DFT results

| Crystal | Space group | Case | experiment | Method | Remark | Result |
|---|---|---|---|---|---|---|
| GeO3Zr | R3m | - | - | MACE-MPA-0 (machine-learned potential) | - | compression modulus 110 GPa |
| Au7Pt3 | Amm2 | - | - | DFT-r2SCAN | doubtful: it includes the strain energy of another functional's geometry | formation enthalpy 0.04 eV/atom |
| CaLaFe4Pb4 | P4/mmm | - | - | DFT-r2SCAN | - | DOS within ~0.2 eV of EF 0.670 states/eV per atom; spin polarisation near the Fermi level -48.07 %; largest atomic spin magnetic moment 3.134 μB |
| YIr2P2 | P4/nmm | - | - | rMS-RPBEl | - | DOS within ~0.2 eV of EF 0.355 states/eV per atom |
| GaHf4O8 | F-43m | - | - | MS1 | - | atomic volume 14.9 Å³/atom |
| AlLiSe4Ti | I-4 | - | - | SevenNet-l3i5+D3(BJ) (machine-learned potential) | - | C44 17.51 GPa; isotropic Poisson ratio (VRH) 0.327; longitudinal sound speed in the polycrystalline material 3.382 km s⁻¹; S-wave velocity of the polycrystalline material 1.716 km s⁻¹; ΘD (elastic) 197.1 K |
| ordered MoS0.5Se1.5 | P3m1 | - | - | GFN1-xTB (tight binding) | doubtful: it relaxed to a cell whose proportions differ from the given one's by over 8% | C33 74.80 GPa; C44 5.49 GPa; isotropic Poisson ratio (VRH) 0.302 |
| CFeGaLa2 | P4/mmm | - | - | PET-OMat-S (machine-learned potential) | - | formation enthalpy -0.29 eV/atom |
| RhNiAl2 | Fm-3m | - | - | DFT-PBEsol | - | minimum optical phonon frequency ω_min at the Γ point (imaginary modes negative) 168.2 cm^-1 |
| Al2CaPo4 | I422 | - | - | DFT-HSE06 | - | calculated smallest valence-to-conduction band gap at the same k-point 1.548 eV |
| Ir5Ni2Pt3 | Cm | Cm ordered phase, 50% dissimilar pairs | - | PET-OMat-S (machine-learned potential) | - | formation enthalpy 0.05 eV/atom |
| LiGaO2 (lithium gallium oxide) | P63/mmc | - | LiGaO2 (Pna21): optical gap 5.6 eV (at an unstated temperature, on a sample made by ion exchange) | PBEsol+D3(BJ) | - | calculated energy gap 2.78 eV |
| Cu4MgZr | F-43m | - | - | PET-OMAD-S (machine-learned potential) | - | formation enthalpy -0.17 eV/atom |
| AuPbSeF | P4/nmm | - | - | DFT-r2SCAN | - | ΘD (elastic) 184.6 K |
| As2STe2 | P2/m | using the Sb2STe2 cell parameters | - | rev-vdW-DF2 | doubtful: the gap is so narrow that the bands may be crossed or inverted | calculated energy gap 0.02 eV |
| Cl6LiNaPb2 | R3 | - | - | DFT (LDA) | - | effective mass of electrons 1.32 m₀ |
| Hg2MgTe6Zn3 | P3m1 | (10-10) in-plane biaxial strain of -2.4% | - | HSEsol | - | calculated smallest valence-to-conduction band gap at the same k-point 1.033 eV |
| V3Pb | Cmcm | - | - | DFT-HSE06 | - | compression modulus 131 GPa |
| SrYAuS3 | P21/m | - | - | DFT-PBEsol | - | ΘD (elastic) 262.9 K |
| C10H7N3 | P-1 | +2.4% biaxial strain in the (010) plane, other dimensions held | - | r2SCAN+D3(BJ) | doubtful | effective mass of electrons 7.75 m₀ |
| Ag2NiSiTe4 | I-42m | - | - | PBEsol+DMFT | - | maximum long-time d-shell magnetic moment in the paramagnetic phase 0.411 μB; instantaneous d-shell moment (maximum over sites) 1.018 μB; QP mass enhancement 1.587 |
| cubic cadmium selenide | F-43m | +1.5% [111] uniaxial strain | CdSe (F-43m): electron mass 0.119 m_e (film, doped, 10.5 nm, 4.2 K, cyclotron resonance) | DFT-HSE06 | - | effective mass of electrons 0.11 m₀ |
| Hg4N12P6S | I-43m | - | - | PET-OMat-S (machine-learned potential) | - | formation enthalpy -0.19 eV/atom |
| GaMnNiPt | F-43m | - | - | DFT-PBEsol | - | a-axis length 5.951 Å; mass density 11.93 g cm⁻³; mean nearest-neighbour distance 2.577 Å; minimum first-shell distance around Ni 2.577 Å; largest Ni–ligand distance in the first coordination shell 2.577 Å |